Simulation summary

compound & space group & case & method & remark & result & expt. \\
\hline
NiPt & C2/m & - & r2SCAN & - & density of states within about 0.4 eV of the Fermi level 1.054 states/eV per atom; spin polarisation near the Fermi level -56.15 %; largest spin moment on one atom 0.939 μB & Ni0.5Pt0.5 (alloy, Fm-3m): ordered moment 0.28 μB (for Ni, magnetic diffuse neutron scattering) \\
trigonal Ba5 O14 V5 & P-3m1, No. 164 & vanadium-site Ta (site 2 of 3), site fraction 1/5 & r2SCAN & - & density of states within about 0.4 eV of the Fermi level 0.244 states/eV per atom; spin polarisation near the Fermi level 95.14 %; net spin moment of the cell 5 μB; largest spin moment on one atom 1.714 μB & - \\
monoclinic Mo8 Si6 Ta1 V1 & C2, No. 5 & neutral Si vacancy (next to 8 Mo, 1 Ta and 1 V), supercell of 32 atoms & vdW-DF-cx & - & density of states within about 0.4 eV of the Fermi level 0.659 states/eV per atom & - \\
tetragonal Au4 La3 Sr1 & P4/mmm, No. 123 & - & r2SCAN+SOC & - & density of states within about 0.4 eV of the Fermi level 0.718 states/eV per atom & - \\
Sr2Cu3InSn4 & P-4m2 & Li substituting for Cu (5-fold site), 1 in 12 & r2SCAN & - & density of states within about 0.4 eV of the Fermi level 0.316 states/eV per atom & - \\
trigonal Al3 Cu2 Ni1 Zr3 & P31m, No. 157 & Cu-site Ag, site fraction 1/6 & HSE06 & - & density of states within about 0.4 eV of the Fermi level 0.378 states/eV per atom & - \\
Pd13Cu3 & Amm2 & - & PBEsol & - & density of states within about 0.4 eV of the Fermi level 1.434 states/eV per atom & - \\
trigonal Ge2 Si1 Ti6 & P31m, No. 157 & Si-site As, site fraction 1/6 & PBEsol & - & density of states within about 0.4 eV of the Fermi level 0.679 states/eV per atom & - \\
tetragonal Ru1 Sn2 & I4/mcm, No. 140 & - & HSE06 & - & density of states within about 0.4 eV of the Fermi level 0.460 states/eV per atom; shear modulus (Hill average) 74.78 GPa; Young's modulus (Hill average) 190.7 GPa; elastic constant C11 243.4 GPa; elastic constant C12 102.0 GPa; elastic constant C13 86.21 GPa & - \\
TiTaW4 & Cmmm & - & HSE06 & - & density of states within about 0.4 eV of the Fermi level 0.588 states/eV per atom & - \\
fluorite-type PtAl2 & Fm-3m & Mn substituting for Pt, 1 in 8 & r2SCAN & - & density of states within about 0.4 eV of the Fermi level 0.415 states/eV per atom; spin polarisation near the Fermi level -7.06 %; net spin moment of the cell 2.902 μB; largest spin moment on one atom 3.074 μB & - \\
FeSi-type PtAl & - & - & OFR2 & - & density of states within about 0.4 eV of the Fermi level 0.199 states/eV per atom & - \\
cubic Co2 Nb1 & Fd-3m, No. 227 & - & PBEsol+SOC & - & density of states within about 0.4 eV of the Fermi level 1.521 states/eV per atom & - \\
tetragonal Ba1 Bi1 Ca1 Cu1 O5 & P4mm, No. 99 & Ca-site K, site fraction 1/4 & HSE06 & - & density of states within about 0.4 eV of the Fermi level 0.052 states/eV per atom; spin polarisation near the Fermi level 11.88 %; largest spin moment on one atom 0.743 μB & - \\
trigonal N2 Te1 Zr2 & P-3m1, No. 164 & neutral N vacancy, supercell of 30 atoms & PBEsol & - & density of states within about 0.4 eV of the Fermi level 0.215 states/eV per atom & - \\
trigonal C2 Ge4 Si5 Sn1 & P3m1, No. 156 & - & r2SCAN & - & density of states within about 0.4 eV of the Fermi level 0.071 states/eV per atom & - \\
tetragonal Au2 Nb1 & I4/mmm, No. 139 & - & r2SCAN & - & density of states within about 0.4 eV of the Fermi level 0.660 states/eV per atom & - \\
monoclinic As5 Sc6 Te1 & C2/m, No. 12 & neutral Te-on-Sc antisite defect (site 2 of 2), supercell of 36 atoms & WC & - & density of states within about 0.4 eV of the Fermi level 0.301 states/eV per atom & - \\
monoclinic Hf4 Pd3 Rh1 & Pm, No. 6 & Pd-site Au (site 2 of 3), site fraction 1/12 & BEEF-vdW & - & density of states within about 0.4 eV of the Fermi level 0.807 states/eV per atom & - \\
orthorhombic In3 Zn3 Zr2 & Pmmm, No. 47 & - & r2SCAN+SOC & - & density of states within about 0.4 eV of the Fermi level 0.271 states/eV per atom & - \\
monoclinic Au2 Nb9 Pd25 & Cm, No. 8 & closely spaced impurity pair & HSE06 & - & density of states within about 0.4 eV of the Fermi level 0.384 states/eV per atom & - \\
V2Al3 & C2/m & Ge substituting for Al (14-fold site), 5.56% Ge & HSE06 & doubtful: the average over energy may be far from the value at the Fermi level itself, and can even change the other way & density of states within about 0.4 eV of the Fermi level 0.235 states/eV per atom & - \\
tetragonal Mg2 N1 Sn1 Y1 & P4/mmm, No. 123 & neutral Sn-on-Mg antisite defect, supercell of 30 atoms & PBEsol & - & density of states within about 0.4 eV of the Fermi level 0.147 states/eV per atom & - \\
Hf2PdAu3 & P4mm & - & r2SCAN+SOC & - & density of states within about 0.4 eV of the Fermi level 0.261 states/eV per atom & - \\
L12 FePd$_3$ & - & Fe-site Sb, with 25% antimony & LDA & - & density of states within about 0.4 eV of the Fermi level 0.958 states/eV per atom; spin polarisation near the Fermi level -45.77 %; net spin moment of the cell 12.46 μB; largest spin moment on one atom 3.198 μB & - \\
orthorhombic In1 Pd4 Sb3 & Imm2, No. 44 & - & r2SCAN+SOC & - & density of states within about 0.4 eV of the Fermi level 0.420 states/eV per atom & - \\
monoclinic Cu11 Sb3 & Pm, No. 6 & Cu-site Co (site 6 of 6), site fraction 1/22 & PBEsol & - & density of states within about 0.4 eV of the Fermi level 0.345 states/eV per atom; spin polarisation near the Fermi level -4.79 %; largest spin moment on one atom 0.214 μB & - \\
tetragonal C1 Hf2 N3 Nb2 & P4/mmm, No. 123 & - & HSE06 & - & density of states within about 0.4 eV of the Fermi level 0.348 states/eV per atom & - \\
Ag3Cu2InSn2 & Pm & Au substituting for Ag (next to 2 Ag, 4 Cu, 2 In and 3 Sn), 1 in 12 & optB88-vdW & - & density of states within about 0.4 eV of the Fermi level 0.327 states/eV per atom & - \\
monoclinic Mo1 Se10 Ta4 & Cm, No. 8 & Ta-site Nb (site 3 of 4), site fraction 1/12 & r2SCAN+D3(BJ) & - & density of states within about 0.4 eV of the Fermi level 0.526 states/eV per atom & - \\
orthorhombic Ni5 Pd2 Pt1 & Pmm2, No. 25 & - & PBEsol & - & density of states within about 0.4 eV of the Fermi level 1.487 states/eV per atom; spin polarisation near the Fermi level -53.03 %; largest spin moment on one atom 0.769 μB & - \\
cubic Cr2 Ta1 & Fd-3m, No. 227 & Cr-site Au, site fraction 1/16 & r2SCAN+rVV10 & - & density of states within about 0.4 eV of the Fermi level 0.915 states/eV per atom & - \\